Calculated properties

Task: estimate the r2SCAN+rVV10 result for TiNb2O [No. 11].
Answer: cell volume per atom 14 Å³ per atom

Task: estimate the r2SCANh result for Lu2Cu6ScIn3O12 [No. 162].
Answer: cell volume per atom 14 Å³ per atom

Task: estimate the r²SCAN result for FeCo6Cu [No. 225].
Answer: cell volume per atom 11 Å³ per atom

Q: What does r²SCAN give for Pb3(AsO4)2 [No. 15] (NSP calculation)?
A: The cell volume per atom is 15 Å³ per atom.
In experiments on Pb3(AsO4)2 (P21/c), the volume is 15.04 Å³/atom (diffraction).

Task: estimate the r²SCAN result for YTh3C2As2 [R3m].
Answer: cell volume per atom 23 Å³ per atom

Q: What does r2SCAN+rVV10 give for SbP [No. 62]?
A: The cell volume per atom is 25 Å³ per atom.

Task: estimate the r2SCAN+rVV10 result for stannite Cu2CdSnS4 [I-42m].
Answer: cell volume per atom 21 Å³ per atom

Q: What does r²SCAN give for Tl3GeO6 [No. 36]?
A: The cell volume per atom is 14 Å³ per atom.

Task: estimate the HSE result for Na2Li2Ni2Si17 [No. 141] (NSP calculation).
Answer: cell volume per atom 17 Å³ per atom

Task: estimate the r²SCAN result for YSc2O4 [No. 63].
Answer: cell volume per atom 12 Å³ per atom

Q: What does r²SCAN give for GeB4O8 [No. 5]?
A: The cell volume per atom is 9 Å³ per atom.

Q: What does r2SCANh give for NaNb3O5F6 [No. 182]?
A: The cell volume per atom is 15 Å³ per atom.

Q: What does r²SCAN give for Li4ZnGa2 [No. 166]?
A: The cell volume per atom is 15 Å³ per atom.

Q: What does r²SCAN give for CoZn [No. 20]?
A: The cell volume per atom is 12 Å³ per atom.

Q: What does r2SCAN+U give for Lu2CuO4 [No. 139]?
A: The cell volume per atom is 12 Å³ per atom.

Task: estimate the HSE result for YTa7O19 [No. 188].
Answer: cell volume per atom 12 Å³ per atom